C6H3Cl3O (P21/c): calculated and measured properties

### Volume
| source | value | notes |
|---|---|---|
| r2SCAN+rVV10 | 13.24 Å³/atom | calculated |
| experiment | 13.76 Å³/atom | 150 K, diffraction |
| experiment | 13.96 Å³/atom | 297 K, diffraction |